Computed values

DFT (PBEsol) predicts that tetragonal CGeSi6 (P-42m, No. 111) has a mass per unit volume of 3.003 g cm⁻³, an average nearest-neighbor distance of 2.131 Å, an avg. distance from Ge to its 4 NNs of 2.363 Å and an avg. distance from C to its 4 NNs of 2.006 Å.
DFT (PBE) predicts that AlGa2N3 (Cmc21) has a mass per unit volume of 5.071 g cm⁻³, an average nearest-neighbor distance of 1.922 Å, an a-axis length of 9.561 Å, a b-axis lattice constant of 5.517 Å, a c lattice constant of 5.176 Å and an avg. distance from Ga to its 4 NNs of 1.972 Å.
r2SCAN meta-GGA gives tetragonal BiNaO2 (I41/amd, No. 141) a mass per unit volume of 7.463 g cm⁻³, an average nearest-neighbor distance of 2.402 Å, an a-axis length of 4.796 Å, a c lattice constant of 10.21 Å and an avg. distance from O to its 6 NNs of 2.453 Å.
DFT (PBEsol) predicts that Zr2In2CN3 (P4/mmm) has a mass per unit volume of 7.684 g cm⁻³, an average nearest-neighbor distance of 2.294 Å, an avg. distance from In to its 6 NNs of 2.327 Å and an avg. distance from Zr to its 6 NNs of 2.327 Å.
DFT (PBEsol) predicts that tetragonal N5Ni4Sc (P4/mmm, No. 123) has a mass per unit volume of 4.286 g cm⁻³, an average nearest-neighbor distance of 1.780 Å, an a-axis length of 6.564 Å, a c lattice constant of 3.145 Å and an avg. distance from Ni to its 3 NNs of 1.762 Å.
DFT (PBE) predicts that orthorhombic AlInPSb (Pmm2, No. 25) has a mass per unit volume of 4.430 g cm⁻³, an average nearest-neighbor distance of 2.550 Å, an a-axis length of 4.247 Å, a b-axis lattice constant of 13.15 Å, a c lattice constant of 5.930 Å and an avg. distance from Sb to its 4 NNs of 2.780 Å.
DFT (PBEsol) gives monoclinic Ga3InPSb3 (Cm, No. 8) a mass per unit volume of 5.393 g cm⁻³, an average nearest-neighbor distance of 2.534 Å, an a-axis length of 14.25 Å, a b-axis lattice constant of 4.266 Å, a c lattice constant of 7.405 Å and a conventional-cell β of 99.97 °.
In experiments on K3Sb (P63/mmc), the density is 2.36 g/cm³ (hexagonal, X-ray density) and a = 6.037 Å (Na3As type). r2SCAN meta-GGA gives K3Sb (P63/mmc) a mass per unit volume of 2.305 g cm⁻³, an average nearest-neighbor distance of 3.546 Å, an a-axis length of 6.076 Å, a c lattice constant of 10.77 Å and an avg. distance from K to its 9 NNs of 3.842 Å.
In experiments on AlO3Y (orthorhombic, Pnma), the density is 5.35 g/cm³ (single crystal, undoped). DFT (PBEsol) predicts that rhombohedral AlO3Y (R32, No. 155) has a mass per unit volume of 4.806 g cm⁻³, an average nearest-neighbor distance of 2.010 Å, an a-axis length of 5.331 Å, a c lattice constant of 13.80 Å and an avg. distance from Y to its 6 NNs of 2.252 Å.
DFT (PBE) predicts that tetragonal As3Lu2PSc2 (I4/mmm, No. 139) has a mass per unit volume of 6.709 g cm⁻³, an average nearest-neighbor distance of 2.757 Å, an a-axis length of 5.570 Å, a c lattice constant of 11.10 Å, an avg. distance from P to its 6 NNs of 2.765 Å and an avg. distance from As to its 6 NNs of 2.787 Å.
DFT (PBE) gives trigonal CMo2N3TaW (P3m1, No. 156) a mass per unit volume of 12.11 g cm⁻³, an average nearest-neighbor distance of 2.173 Å, an a-axis length of 2.891 Å, a c lattice constant of 11.57 Å, an avg. distance from Mo to its 6 NNs of 2.202 Å and an avg. distance from W to its 6 NNs of 2.150 Å.
DFT (PBE) gives monoclinic Al2As2In2PSb (Pm, No. 6) a mass per unit volume of 4.476 g cm⁻³, an average nearest-neighbor distance of 2.524 Å, an a-axis length of 6.012 Å, a b-axis lattice constant of 4.251 Å, a c lattice constant of 8.510 Å and a conventional-cell β of 90.31 °.
DFT (PBE) gives Fe5CoRhPd3 (P4mm) a mass per unit volume of 9.477 g cm⁻³, an average nearest-neighbor distance of 2.599 Å, an a-axis length of 2.733 Å, a c lattice constant of 17.84 Å, an avg. distance from Co to its 12 NNs of 2.549 Å and an avg. distance from Rh to its 12 NNs of 2.663 Å.
DFT (PBEsol) predicts that trigonal Al3In2N9Sc3Y (P31m, No. 157) has a mass per unit volume of 5.601 g cm⁻³, an average nearest-neighbor distance of 2.152 Å, an a-axis length of 5.421 Å, a c lattice constant of 7.694 Å, an avg. distance from In to its 6 NNs of 2.311 Å and an avg. distance from Y to its 6 NNs of 2.334 Å.
PBE+D3(BJ) gives monoclinic MoSSe4Te3TiW2 (Pm, No. 6) a mass per unit volume of 8.034 g cm⁻³, an average nearest-neighbor distance of 2.546 Å, an a-axis length of 5.861 Å, a b-axis lattice constant of 3.325 Å, a c lattice constant of 13.17 Å and a conventional-cell β of 90.13 °.
DFT (PBEsol) gives rhombohedral Al2GaInO6 (R3, No. 146) a mass per unit volume of 5.743 g cm⁻³, an average nearest-neighbor distance of 1.909 Å, an avg. distance from Ga to its 6 NNs of 2.012 Å and an avg. distance from In to its 6 NNs of 2.180 Å.
DFT (PBEsol) predicts that Sr3CaAs2H2 (Fmmm) has a mass per unit volume of 3.848 g cm⁻³, an average nearest-neighbor distance of 2.629 Å, an a-axis length of 7.997 Å, a b-axis lattice constant of 9.865 Å, a c lattice constant of 9.950 Å and an avg. distance from Sr to its 2 NNs of 2.509 Å.
DFT (PBEsol) predicts that monoclinic ordered Si0.5Sn0.25Ge0.25 (Cm, No. 8) has a mass per unit volume of 4.302 g cm⁻³, an average nearest-neighbor distance of 2.444 Å, an a-axis length of 7.030 Å, a b-axis lattice constant of 12.18 Å, a c lattice constant of 6.696 Å and a conventional-cell β of 90.01 °.
DFT (PBE) predicts that triclinic Se2Te7 (P1, No. 1) has a mass per unit volume of 5.813 g cm⁻³, an average nearest-neighbor distance of 2.740 Å, an a-axis length of 7.227 Å, a b-axis lattice constant of 7.324 Å, a c lattice constant of 7.339 Å and an avg. distance from Te to its 2 NNs of 2.817 Å.
PBE+D3(BJ) gives trigonal Br2CdCl6Zn3 (P3m1, No. 156) a mass per unit volume of 4.065 g cm⁻³, an average nearest-neighbor distance of 2.548 Å, an a-axis length of 3.673 Å, a c lattice constant of 23.82 Å, an avg. distance from Cd to its 6 NNs of 2.621 Å and an avg. distance from Zn to its 6 NNs of 2.536 Å.
DFT (PBEsol) predicts that Cs2SnBr3Cl3 (Fmm2) has a mass per unit volume of 4.075 g cm⁻³, an average nearest-neighbor distance of 2.793 Å, an a-axis length of 10.49 Å, a b-axis lattice constant of 10.69 Å, a c lattice constant of 10.63 Å and an avg. NN distance (Cl) of 2.461 Å.
DFT-LDA predicts that orthorhombic AlInN5Sc3 (Imm2, No. 44) has a mass per unit volume of 5.379 g cm⁻³, an average nearest-neighbor distance of 2.154 Å, an a-axis length of 3.103 Å, a b-axis lattice constant of 4.439 Å, a c lattice constant of 15.54 Å and an avg. distance from In to its 6 NNs of 2.280 Å.
Experiment gives YTaO4 (P2/c) a = 5.11, c = 5.292 Å (XRD, on the paper's own axes). Experiment gives YTaO4 (M' monoclinic, P2/c) a density of 7.55 g/cm³ (lightly doped phosphor). r2SCAN meta-GGA predicts that M'-YTaO4 (P2/c) has a mass per unit volume of 7.506 g cm⁻³, an average nearest-neighbor distance of 1.979 Å, an a-axis length of 5.121 Å, a b-axis lattice constant of 5.466 Å, a c lattice constant of 5.311 Å and a conventional-cell β of 96.45 °.
DFT (PBE) gives orthorhombic AlCu6Sn (Pmm2, No. 25) a mass per unit volume of 8.064 g cm⁻³, an average nearest-neighbor distance of 2.599 Å, an a-axis length of 4.289 Å, a b-axis lattice constant of 5.453 Å, a c lattice constant of 4.639 Å and an avg. distance from Sn to its 12 NNs of 2.723 Å.
When HLi (Fm-3m) is measured, the density is 0.77 g/cm³ (rock-salt). r2SCAN meta-GGA predicts that rock-salt HLi has a mass per unit volume of 0.832 g cm⁻³.
DFT (PBE) gives CsRbAgInCl6 (F-43m) a mass per unit volume of 3.645 g cm⁻³, an average nearest-neighbor distance of 2.818 Å, an a-axis length of 10.60 Å, an avg. distance from Cs to its 12 NNs of 3.749 Å and an avg. distance from Rb to its 12 NNs of 3.749 Å.
Experiment gives CuGaS2 (I-42d) a density of 4.45 g/cm³ (single crystal) and a = 5.36, c = 10.49 Å (tetragonal). DFT (PBE) predicts that chalcopyrite CuGaS2 has a mass per unit volume of 4.294 g cm⁻³, an average nearest-neighbor distance of 2.311 Å, an a-axis length of 5.361 Å, a c lattice constant of 10.62 Å and an avg. distance from Ga to its 4 NNs of 2.321 Å.
DFT (PBE) gives Pt3PdBi3Sb5 (P1) a mass per unit volume of 10.84 g cm⁻³, an average nearest-neighbor distance of 2.732 Å, an a-axis length of 6.656 Å, a b-axis lattice constant of 6.658 Å, a c lattice constant of 6.664 Å and an avg. distance from Bi to its 4 NNs of 2.855 Å.
PBE+D3(BJ) predicts that monoclinic AsBiInSbSeTe5 (Pm, No. 6) has a mass per unit volume of 6.937 g cm⁻³, an average nearest-neighbor distance of 2.922 Å, an a-axis length of 7.225 Å, a b-axis lattice constant of 4.205 Å, a c lattice constant of 10.02 Å and a conventional-cell β of 103.4 °.
DFT (PBEsol) predicts that monoclinic ordered Si0.5Ge0.5C (Cm, No. 8) has a mass per unit volume of 4.669 g cm⁻³, an average nearest-neighbor distance of 1.904 Å, an a-axis length of 5.450 Å, a b-axis lattice constant of 9.436 Å, a c lattice constant of 5.175 Å and a conventional-cell β of 90.00 °.
DFT (PBEsol) gives orthorhombic Nb2O8TaV (C222, No. 21) a mass per unit volume of 6.278 g cm⁻³, an average nearest-neighbor distance of 1.978 Å, an a-axis length of 5.646 Å, a b-axis lattice constant of 9.036 Å, a c lattice constant of 5.658 Å and an avg. distance from Nb to its 6 NNs of 2.020 Å.
PBE+D3(BJ) predicts that Bi3AsSb4Se6Te6 (Pm) has a mass per unit volume of 6.947 g cm⁻³, an average nearest-neighbor distance of 2.920 Å, an a-axis length of 7.222 Å, a b-axis lattice constant of 4.160 Å, a c lattice constant of 19.47 Å and a conventional-cell β of 97.09 °.